Simulation summary

rhombohedral Bi₂ScInO₆ [R3] by r²SCAN (remark: signs depend on the cell's orientation) -> clamped-ion electro-optic coefficient r33 0.85 pm/V, clamped-ion electro-optic coefficient r13 0.85 pm/V, clamped-ion electro-optic coefficient r51 0.91 pm/V, clamped-ion electro-optic coefficient r22 0.12 pm/V, clamped-ion electro-optic coefficient r11 -0.10 pm/V, clamped-ion electro-optic coefficient r41 0.00 pm/V
rhombohedral GaRhO₃ [R-3] by HSE -> high-frequency dielectric constant 5.54, refractive index 2.35, birefringence δ 0.022, sub-gap reflectivity R 0.163, electronic polarisability 7.32 Å³ per formula unit
cubic TiSiO₄ [F-43m] by r²SCAN -> atomic volume 20.5 A^3/atom
monoclinic CaB₂N₂H₁₀ [C2] by r2SCAN+rVV10 -> mass-specific isochoric heat capacity at 298 K 1.44 kJ/(kg K)
orthorhombic SrIrIn₄ [Pmma], conduction-band electrons by HSE06+SOC -> Seebeck coefficient at 900 K and a carrier concentration of 1e+18 cm⁻³ 6 uV/K, Seebeck coefficient at 900 K and a carrier concentration of 1e+19 cm⁻³ 6 uV/K, Seebeck coefficient at 900 K and a carrier concentration of 1e+20 cm⁻³ 6 uV/K, Seebeck coefficient at 900 K and a carrier concentration of 1e+21 cm⁻³ 7 uV/K
orthorhombic Sn₄Te₃Se [Cmmm], p-type conduction by HSE06+SOC -> Seebeck coefficient at 300 K and a carrier concentration of 1e+18 cm⁻³ -12 uV/K, Seebeck coefficient at 300 K and a carrier concentration of 1e+19 cm⁻³ 56 uV/K, Seebeck coefficient at 300 K and a carrier concentration of 1e+20 cm⁻³ 67 uV/K
cubic YRh₃C [Pm-3m], p-type conduction by r2SCAN+SOC (remark: The undoped crystal's own electrons and holes change the coefficient by 10 μV/K or more up to 10²⁰ per cm³ at 300 K, up to 10²¹ at 600 K and up to 10²¹ at 900 K, and the second set's often at heavier doping and lower temperature too. Those values, of which some even have their sign reversed, hang on the overlap, and on giving electrons and holes the same relaxation time. r2SCAN can close a real gap. HSE06 gives these bands no gap) -> Seebeck coefficient at 600 K and a carrier concentration of 1e+18 cm⁻³ -12 uV/K, Seebeck coefficient at 600 K and a carrier concentration of 1e+19 cm⁻³ -11 uV/K, Seebeck coefficient at 600 K and a carrier concentration of 1e+20 cm⁻³ -9 uV/K, Seebeck coefficient at 600 K and a carrier concentration of 1e+21 cm⁻³ 31 uV/K
FeCuSb [P4/nmm] by r²SCAN -> linear strain along a (%) per 1% increase in volume 0.33, Δc/c (%) per 1% ΔV/V 0.34
monoclinic BaSrPdO₃ [C2/m] by r2SCAN+SOC (remark: The undoped crystal's own electrons and holes change the coefficient by 10 μV/K or more up to 10¹⁹ per cm³ at 600 K and up to 10²⁰ at 900 K, and the second set's often at heavier doping and lower temperature too. Those values, of which some even have their sign reversed, hang on the gap, and on giving electrons and holes the same relaxation time. r2SCAN usually makes a gap too narrow. HSE06 gives these bands a gap of 2.01 eV) -> electrical conductivity per relaxation time σ/τ of the undoped material in its most conductive direction at 300 K 0.00053 ×10¹⁸ per Ω m s, electrical conductivity per relaxation time σ/τ of the undoped material in its most conductive direction at 600 K 0.32 ×10¹⁸ per Ω m s, electrical conductivity per relaxation time σ/τ of the undoped material in its most conductive direction at 900 K 3.3 ×10¹⁸ per Ω m s, undoped electrical conductivity over relaxation time along the second principal axis at 300 K 3.3e-05 ×10¹⁸ per Ω m s, undoped electrical conductivity over relaxation time along the second principal axis at 600 K 0.013 ×10¹⁸ per Ω m s, undoped electrical conductivity over relaxation time along the second principal axis at 900 K 0.11 ×10¹⁸ per Ω m s
tetragonal Cs₂V₄O₉ [P4₂/m], T = 300 K by r2SCAN+U -> lattice thermal conductivity along the a axis 1.8 W m⁻¹ K⁻¹, lattice thermal conductivity along [010] 1.8 W m⁻¹ K⁻¹, lattice part of the thermal conductivity along c 0.67 W m⁻¹ K⁻¹
tetragonal FeSi₂ [P4/mmm] by r²SCAN -> Fe root mean square displacement (1D RMSD) at 298 K 0.058 Å, Si root mean square displacement (1D RMSD) at 298 K 0.062 Å
monoclinic Sr₅SeS₄ [C2/m], conduction-band electrons by r2SCAN+SOC -> (S²σ/τ)_max at T = 300 K 10 ×10¹⁰ W/(m K² s), (S²σ/τ)_max at T = 600 K 29 ×10¹⁰ W/(m K² s), (S²σ/τ)_max at T = 900 K 51 ×10¹⁰ W/(m K² s)
monoclinic Co₃In₂O₈ [C2/m] by r2SCAN+U -> computed bandgap energy 0.00 eV
La4N2S3 [C2/m] by r2SCAN+rVV10 -> highest phonon frequency ω_max 607 cm^-1, highest longitudinal-optic mode frequency at the Brillouin zone centre 607 cm^-1, average phonon wavenumber 213 cm^-1, Θ_D from the first moment of the phonon DOS 408 K, maximum phonon gap 0 cm^-1, zero-point vibrational energy (ZPVE) 39.6 meV/atom
monoclinic Ba₃P₁₄ [P2₁/c] by r²SCAN (remark: without LO-TO splitting) -> highest-frequency Γ mode without LO–TO splitting 466 cm^-1
orthorhombic PrYbS₃ [Cmcm], T = 600 K by r²SCAN (remark: metallic, and in good metals electrons carry most of the heat; the lattice part leaves out scattering by electrons, so may be too high) -> lattice thermal conductivity along the a axis 2.1 W m⁻¹ K⁻¹, lattice thermal conductivity along [010] 1.1 W m⁻¹ K⁻¹, lattice part of the thermal conductivity along c 1.1 W m⁻¹ K⁻¹
BaPtSi3 [I4mm] by PBEsol+SOC -> high-energy cut-off of the phonon spectrum 46 meV
monoclinic SiPN₃ [Cc] by r²SCAN -> mean polar LO phonon energy 116 meV
rhombohedral BaCN₂ [R-3c] by r²SCAN (remark: has imaginary modes; without LO-TO splitting) -> highest-frequency Γ mode without LO–TO splitting 2036 cm^-1; vs experiment: BaCN2 (tetragonal, I4/mcm): highest zone-centre phonon 1960 cm⁻¹ (powder, FT-IR)
orthorhombic ScGe₃ [Cmcm] by r²SCAN -> a-axis resistivity at 300 K 17 micro-ohm cm, 300 K resistivity in the b direction 44 micro-ohm cm, ρ_c(300 K) 16 micro-ohm cm
triclinic Hf₂ON₂ [P1] by r²SCAN (remark: signs depend on the cell's orientation) -> piezoelectric charge coefficient d11 1.0 pC/N, piezoelectric charge coefficient d12 -0.6 pC/N, piezoelectric charge coefficient d13 -0.2 pC/N, piezoelectric charge coefficient d14 0.2 pC/N, piezoelectric charge coefficient d15 0.1 pC/N, piezoelectric charge coefficient d16 0.7 pC/N
tetragonal BeCdSi₂P₄ [I-4], T = 300 K by r²SCAN -> lattice thermal conductivity along the a axis 21 W m⁻¹ K⁻¹, lattice thermal conductivity along [010] 21 W m⁻¹ K⁻¹, lattice part of the thermal conductivity along c 20 W m⁻¹ K⁻¹
triclinic MoTe₄Br [P-1] by r2SCAN+SOC (remark: The undoped crystal's own electrons and holes change the coefficient by 10 μV/K or more up to 10¹⁹ per cm³ at 900 K, and the second set's often at heavier doping and lower temperature too. Those values, of which some even have their sign reversed, hang on the gap, and on giving electrons and holes the same relaxation time. r2SCAN usually makes a gap too narrow. HSE06 gives these bands a gap of 1.29 eV) -> intrinsic Seebeck coefficient along the direction of highest electrical conductivity at 600 K -613 uV/K, intrinsic Seebeck coefficient along the direction of highest electrical conductivity at 900 K -477 uV/K, undoped Seebeck coefficient along the second-best conducting direction at 600 K -197 uV/K, undoped Seebeck coefficient along the second-best conducting direction at 900 K -146 uV/K, undoped Seebeck coefficient along the third-best conducting direction at 600 K 40 uV/K, undoped Seebeck coefficient along the third-best conducting direction at 900 K 96 uV/K
La4V5Si4O22 [P-1] by r2SCAN+U -> highest phonon frequency ω_max 1169 cm^-1, highest longitudinal-optic mode frequency at the Brillouin zone centre 1167 cm^-1